According to SevenNet-l3i5 (machine-learned potential), Y2Ni3B6 in Cmmm, no. 65 has an average volume per atom of 10.6 Å³/atom.

At the HSE06+D3 level, a 2D sheet of InGa2Te2Se in Cm, no. 8 (1 layer) shows a calculated direct gap E_g,dir of 2.134 eV.

At the HSE06 level, Nb5W4 in I4/mmm, no. 139 (remark: doubtful: it includes the strain energy of another functional's geometry) shows an E_f of -0.04 eV per atom.

At the r2SCAN level, Sn substituting for Ir in IrGe4 in P3121 (1 in 6) shows a density of states within about 0.4 eV of the Fermi energy of 0.280 states/eV per atom.

According to HSE06, AgIn2Se3I in P1, no. 1 has a calculated band gap E_g of 1.33 eV.

At the r2SCAN level, ZrTaNb2 in P4/mmm shows a unit-cell parameter a of 3.337 Å and a unit cell dimension c of 6.912 Å.

According to r2SCAN, Sr2RhPtN in P4/mmm has a density of states within about 0.4 eV of the Fermi energy of 0.338 states/eV per atom.

At the HSE06 level, a (100)-oriented surface of ScZr2Au6 in C2/m, no. 12 (4.3 Å film) (remark: doubtful: it includes the strain energy of another functional's geometry) shows a surface energy of 1.72 J m-2.

Experimentally, undoped SrCrO4 (P21/c) has a band gap of 2.44 eV (powder, UV-visible diffuse reflectance). At the M06-SX level, vanadium replacing Cr in SrCrO4 in I41/a, no. 88 (25% V) shows a calculated max. energy gap near E_F of 3.007 eV, a calculated occupied-unoccupied gap of 1.144 eV, a net spin magnetization integrated over the cell of 1 Bohr magnetons and a maximum local spin moment of 0.267 Bohr magnetons.

According to PBEsol, a slab cut parallel to the (001) plane of CsAuTe (about 14 Å thick, with K for the outermost Cs) has an electron affinity χ of 2.91 eV.

According to r2SCAN, V_Zn^{0} (site 4 of 4) in Zn2SSe in Pmc21, no. 26 (32-atom cell) has a mean radial displacement of the defect's first coordination shell (positive outward) of -0.024 Å and a largest host-atom relaxation distance of 0.132 Å.

At the PBEsol level, a (10-10)-oriented surface of Sr2CaO3 in P-3m1, no. 164 (9.2 Å film) shows a calculated direct gap E_g,dir of 1.372 eV.

At the r²SCAN+D3(BJ)-ATM+SOC level, B_As in Sb2AsS2 in C2/m, no. 12 (1 in 6) shows a substitutional energy of 2.13 eV.

According to HSE06, a (010)-oriented surface of Ti2WCo3Ge3 in Amm2, no. 38 (10.5 Å film) has a calculated band gap E_g of 0.00 eV.

In the lab, NaCdAs (Pnma) shows a volume of 22.71 Å³/atom (diffraction). At the r²SCAN+rVV10 level, half-Heusler NaCdAs shows an average volume per atom of 23.1 Å³/atom.

According to r2SCAN, B_i^{0} in HfTi4NbN6 in Pm, no. 6 (24-atom cell, from the pure elements) has an energy of formation of 5.99 eV.